Within DFT (LDA), ordered MoSi0.5Ge1.5 [Amm2] (remark: doubtful: it includes the strain energy of another functional's geometry) is found to have an energy of formation of -0.3 eV per atom.
Within DFT (LDA), Rh3Sn [Pm-3m] (remark: doubtful: it includes the strain energy of another functional's geometry) is found to have an energy of formation of -0.2 eV per atom.
Cr2NiB2 [Immm] was studied in DFT-r2SCAN, where its energy of formation equals -0.3 eV per atom.
Within rVV10, W4RuRhAg2 [Pmma] (2 + 2 superlattice) (remark: doubtful: it includes the strain energy of another functional's geometry) is found to have an energy of formation of 0.4 eV per atom.
La2SeSF2 [P21/m] (2/2 SL) was studied in DFT-PBEsol, where its energy of formation equals -3.1 eV per atom.
Within DFT-PBEsol, Co2Ni2In2BiSb [Pm] (1/1 SL) is found to have an energy of formation of 0.0 eV per atom.
In experiments on YTaO4 (P2/c), the formation enthalpy is -2067 kJ/mol (M' monoclinic, powder, 298 K, oxide melt solution calorimetry with literature oxide enthalpies). Within SevenNet-0 (machine-learned potential), M'-YTaO4 [P2/c] is found to have an energy of formation of -3.3 eV per atom.
ordered Zr0.5Ti0.5Te2 [P2/m] was studied in rev-vdW-DF2, where its energy of formation equals -0.8 eV per atom.
Within RPA@r²SCAN, Cr2Rh [Fd-3m] is found to have an energy of formation of 0.0 eV per atom.
Within DFT-r2SCAN, YZn2Al2 [P4/nmm] is found to have an energy of formation of -0.4 eV per atom.
Measurements on MgGeO3 (phase not stated) find a formation enthalpy of -1208.3 kJ/mol (298 K). post-perovskite magnesium metagermanate was studied in MACE-MPA-0 (machine-learned potential), where its energy of formation equals -2.1 eV per atom.
ordered Nb2Se1.5S1.5 [Pm] (1/1 SL) was studied in DFT-PBEsol, where its energy of formation equals -1.1 eV per atom.
Within DFT-r2SCAN, NaAlTe2 [P-3m1] is found to have an energy of formation of -0.8 eV per atom.
Within OFR2, Sc4FeCo [I422] (remark: doubtful: it includes the strain energy of another functional's geometry) is found to have an energy of formation of -0.1 eV per atom.
Within DFT-r2SCAN, L10 VIr is found to have an energy of formation of -0.6 eV per atom.
As measured, InAs (F-43m) has a formation enthalpy of -58.6 kJ/mol (298 K). rock-salt InAs [Fm-3m] was studied in MACE-MPA-0 (machine-learned potential), where its energy of formation equals 0.0 eV per atom.
orthorhombic NiGe [Pnma] was studied in optB86b-vdW, where its energy of formation equals -0.3 eV per atom.
FeMoCoPt [P4/nmm] (1/1 SL) was studied in DFT-PBEsol, where its energy of formation equals -0.1 eV per atom.
CuAgAl2O4 [R-3m] (2/2 SL) was studied in DFT-PBEsol, where its energy of formation equals -2.1 eV per atom.
Ag2SnP2 [P-3m1] was studied in OFR2 (remark: doubtful: it includes the strain energy of another functional's geometry), where its energy of formation equals 0.1 eV per atom.
Within vdW-DF, CsRb3Pt2Bi2Sb2 [Cm] (2/2 SL) (remark: doubtful: it includes the strain energy of another functional's geometry) is found to have an energy of formation of -0.5 eV per atom.
Within DFT (LDA), Ti2Pb [Cmcm] (remark: doubtful: it includes the strain energy of another functional's geometry) is found to have an energy of formation of -0.1 eV per atom.
Li2AgSb [F-43m] was studied in DFT-r2SCAN, where its energy of formation equals -0.5 eV per atom.
Within DFT (LDA), Ti4Ga2GeC [P-3m1] (1 + 1 superlattice) (remark: doubtful: it includes the strain energy of another functional's geometry) is found to have an energy of formation of -0.6 eV per atom.